DFT results

* K4P3I3 (Cm, No. 8), on the lattice of K4P3Br3: HSE06@PBE calculated E_gap 2.4 eV
* rock-salt SiC (Fm-3m): PET-OMat-S (machine-learned potential) enthalpy of formation 0.5 eV atom⁻¹ [measured: SiC (β, cubic, F-43m): formation enthalpy -65 kJ/mol, or -0.337 eV/atom (298 K)]
* Ba2YTaO6 (Fm-3m, No. 225), +2% uniaxial strain along [110]: PBE calculated min. direct gap 3.312 eV [measured: unstrained Ba2YTaO6 (Fm-3m): band gap 4.6 eV (powder, diffuse reflectance)]
* HTaO3 (R3c): PBE ρ 8.350 g cm⁻³, mean distance to the closest neighbouring atom 1.572 Å, a 4.684 Å, cell parameter along the c axis 14.44 Å, average H-site bond length (6 nearest neighbors) 2.181 Å
* HfNb3Si4 (Pm): PBEsol average Nb-site bond length (7 nearest neighbors) 2.655 Å
* PbZrS3 (Pnma, No. 62), -2.4% biaxial strain in the (010) plane: PBE calculated E_gap 1.3 eV
* MnCoNi6 (P4/mmm, No. 123), +0.8% biaxial strain in the (001) plane: optB88-vdW density of states at the Fermi energy 1.247 states/eV per atom, electron spin polarization in an energy window around E_F -61.03 %, maximum site-projected spin moment 3.255 μ_B
* Ga2AlP3 (Imm2, No. 44), +6.75% shear strain between [001] and [100]: PBEsol calculated E_gap 1.1 eV
* rock-salt SnS (Fm-3m): r2SCAN average volume per atom 25 Å3/atom [measured: volume 24.39 Å³/atom (diffraction)]
* stannite-type CuZn2GaS4, -1% uniaxial strain along [001]: PET-MAD-S 1.6+D3(BJ) (machine-learned potential) average volume per atom 19 Å3/atom [measured: unstrained CuZn2GaS4 (I-42m): volume 19.03 Å³/atom (299 K, diffraction)]
* MgZnO2 (Pmn21, No. 31), +1% uniaxial strain along [010]: PBE (remark: doubtful) hole eff. mass (directional harmonic avg.) 0.929 m0
* inverse Heusler Mn2CoAl: PBEsol (remark: doubtful) a 5.645 Å, ρ 7.228 g cm⁻³, mean distance to the closest neighbouring atom 2.445 Å, min. Mn–1NN distance 2.445 Å, largest Mn–ligand distance in the first coordination shell 2.445 Å [measured: a = 5.839 Å (polycrystal, powder XRD)]